Computed values

1. Mo₂S₂TeSe in #156, -0.5% uniaxial strain along [11-20]: rev-vdW-DF2 atomic volume 20 Å^3/atom
2. SnSiO4 in P2: LAK (remark: doubtful: it includes the strain energy of another functional's geometry) E_form -2.3 eV atom⁻¹
3. VTiO₄ in #119, +3.6% biaxial strain in the (001) plane: PBE average DOS within approximately ±0.2 eV of the Fermi level 0.603 states/eV per atom, spin polarization near EF 94.92 %, largest local magnetic moment (spin contribution) 0.964 Bohr magnetons, energy relative to the unstrained structure 24.48 meV/atom, average in-plane normal stress (+ tensile, − compressive) 9.733 GPa
4. CuCaO₂ in #123, -4.5% biaxial strain in the (100) plane: PBEsol lattice constant c 3.012 Å, ρ 5.201 g/cm³, ⟨dNN⟩ 1.997 Å, minimum first-shell coordination distance d_min of Ca 2.367 Å, longest Ca–X distance (X = first-shell neighbor) 2.478 Å, strain along the (100) plane normal 2.957 % [experiment: unstrained CuCaO2 (tetragonal, P4/mmm): a = 3.85, c = 3.16 Å]
5. Sn₂Pb₃S₄Se in #8: HSEsol calculated band gap Eg 0.4 eV
6. SiSn in Amm2: PBE atomic volume 28 Å^3/atom
7. MgNiO2 in P3m1: PBE largest local magnetic moment (spin contribution) 1.581 Bohr magnetons
8. Al₃BSb₂As₂ in #25: PBEsol B0 70 GPa
9. Sn₃CuO₄ in #99: PBE+D3(BJ) (remark: not the ground state) net magnetic moment μ 0.1 Bohr magnetons per atom
10. ZrSi₂C₃ in #156: LDA calculated band gap Eg 0.8 eV
11. HgZnS2 in P3m1, at 1 GPa: PBEsol (remark: without LO-TO splitting) ω_max(Γ) 333 cm-1
12. FeNiB2 in Pmc21, -1.5% uniaxial strain along [100]: PBE (remark: doubtful) average DOS within approximately ±0.2 eV of the Fermi level 0.347 states/eV per atom
13. TiZrN₂ in #123, +1.2% biaxial strain in the (001) plane: PBE average DOS within approximately ±0.2 eV of the Fermi level 0.441 states/eV per atom, avg. Fermi velocity vF 6.973 10⁵ m/s, energy relative to the unstrained structure 4.983 meV/atom, average in-plane normal stress (+ tensile, − compressive) 6.244 GPa
14. Au₃AgO₂ in #166: r²SCAN+rVV10 CBM effective mass 0.71 mₑ
15. Ga₂BaAs₂ in #14, +2.4% biaxial strain in the (001) plane: PET-OMat-S (machine-learned potential) atomic volume 28 Å^3/atom [experiment: unstrained Ga2BaAs2 (P21/c): volume 25.62 Å³/atom (200 K, diffraction)]
16. TlAlAs2 in P4/mmm: r²SCAN (remark: doubtful: it relaxed to a cell whose proportions differ from the given one's by over 8%) atomic volume 23 Å^3/atom